When monoclinic Zn₅SeTe₄ (space group Cm, monoclinic) is calculated with evGW0@r²SCAN, the calculated bandgap energy is 2.4 eV. When monoclinic La₆PAs₅ (space group C2/m, monoclinic) (+3% shear strain between [001] and [010]) is calculated with r²SCAN, the calculated bandgap energy is 0.0 eV. We ran HSE06 on tetragonal VCu₈ (space group I4/mmm, tetragonal) (+1.5% uniaxial strain along [001]) (remark: not the ground state) and found that its calculated bandgap energy is 0.0 eV. We ran HSE06 on wurtzite CdTe (space group P63mc) (+3% shear strain between [0001] and [11-20]) and found that its calculated bandgap energy is 1.5 eV. Experimentally, CdTe (P63mc) has a band gap of 1.47 eV (film, UV-Vis absorption). We ran PBEsol on Cd4SSe2Te (space group P-4m2) (+0.5% uniaxial strain along [001]) and found that its calculated bandgap energy is 0.4 eV. We ran PBEsol on Y2Ni4AlSi3 (space group P-4m2) (-0.8% biaxial strain in the (001) plane) and found that its calculated bandgap energy is 0.0 eV. When monoclinic V₂ReS₆ (space group Cm, monoclinic) (on the lattice of Ta2ReS6) is calculated with vdW-DF3-opt2, the calculated bandgap energy is 0.0 eV. We ran r²SCAN on CaRuNi3O8 (space group R-3m) (on the lattice of BaRuNi3O8) (remark: doubtful: the gap is so narrow that the bands may be crossed or inverted) and found that its calculated bandgap energy is 0.0 eV. When cubic ZnTe (space group F4̄3m, cubic) (+3.6% shear strain between [110] and [001]) is calculated with HISS, the calculated bandgap energy is 2.5 eV. Experiment gives unstrained ZnTe (F-43m) a band gap of 2.26 eV (298 K). When orthorhombic N (space group Immm, orthorhombic) (at 1.5 GPa) is calculated with r²SCAN+D3(BJ), the calculated bandgap energy is 7.2 eV. Experimentally, N2 (Pa-3) has an optical gap of 8.5 eV (film, 6 K, VUV absorption). When orthorhombic La₄PtO₈ (space group Cmmm, orthorhombic) (on the lattice of La4NiO8) is calculated with evGW0@r²SCAN, the calculated bandgap energy is 2.9 eV. When gamma-Cu₃Sn (at 16 GPa) is calculated with AM05, the calculated bandgap energy is 0.0 eV. When Cu3Sn (Cmcm) at ambient pressure is measured, the band gap is 0 eV (metallic, no gap). We ran PBEsol on Nd2MnIr2 (space group C2/m) (on the lattice of La2MnIr2) and found that its calculated bandgap energy is 0.0 eV. When tetragonal Cs₂ZrClBr₅ (space group I4mm, tetragonal) is calculated with HSE06, the calculated bandgap energy is 4.0 eV. We ran HSE06 on cubic MgTaRuAu (space group F4̄3m, cubic) and found that its calculated bandgap energy is 0.0 eV. When monoclinic C₂₂F₁₄ (space group P2₁/c, monoclinic) (-3% biaxial strain in the (010) plane) is calculated with HSE12, the calculated bandgap energy is 1.5 eV. In experiments on C22F14 (P21/c), the optical gap is 1.78 eV (film, spectroscopic ellipsometry). When cubic PbMoF₆ (space group Fm3̄m, cubic) is calculated with r²SCAN, the calculated bandgap energy is 0.0 eV. When NaNbS2 (space group P-6m2) is calculated with HSE06, the calculated bandgap energy is 1.0 eV. We ran evGW0@PBEsol on hexagonal Bi₂Si₃O₉ (space group P6₃/m, hexagonal) (at 2 GPa) and found that its calculated bandgap energy is 5.6 eV. We ran HSE06 on trigonal BaSi₂ (space group P3̄m1, trigonal) (-0.8% uniaxial strain along [11-20]) and found that its calculated bandgap energy is 0.0 eV. In experiments on unstrained BaSi2 (Pnma), the band gap is 1.24 eV (diffuse reflectance). We ran r²SCAN on Pb4SO3 (space group P-43m) (remark: doubtful: the gap is so narrow that the bands may be crossed or inverted) and found that its calculated bandgap energy is 0.0 eV. We ran HSE06 on GeSnC (space group P2/c) and found that its calculated bandgap energy is 0.0 eV. We ran LDA on NiCoGe (space group P63/mmc) and found that its calculated bandgap energy is 0.0 eV. We ran vdW-DF2 on orthorhombic V₂CoGa (space group Immm, orthorhombic) and found that its calculated bandgap energy is 0.0 eV. When Mg3ZnPb2S4Se2 (space group P1) (-0.75% biaxial strain in the (001) plane) is calculated with TPSSh, the calculated bandgap energy is 2.5 eV. We ran HSE06 on trigonal MgZnTe₂ (space group P3m1, trigonal) and found that its calculated bandgap energy is 2.4 eV. When monoclinic C₄H₁₀ (space group P2₁/c, monoclinic) is calculated with HISS, the calculated bandgap energy is 9.2 eV. When cubic Sc₂Ru₆B (space group Fm3̄m, cubic) is calculated with HSE06, the calculated bandgap energy is 0.0 eV. When C14 Laves phase TiCr₂ (-3% biaxial strain in the (0001) plane) is calculated with HSE06, the calculated bandgap energy is 0.0 eV. When rhombohedral CuInSn (space group R3̄m, rhombohedral) is calculated with vdW-DF2, the calculated bandgap energy is 0.0 eV. We ran LDA on tetragonal ZrHg₂Sb (space group I4̄m2, tetragonal) and found that its calculated bandgap energy is 0.0 eV. When rock-salt ZnO (space group Fm3̄m, cubic) (+1.5% uniaxial strain along [001]) is calculated with HSE06, the calculated bandgap energy is 2.6 eV. Experimentally, unstrained ZnO (phase not stated) has a band gap of 3.2 eV (probably optical gap).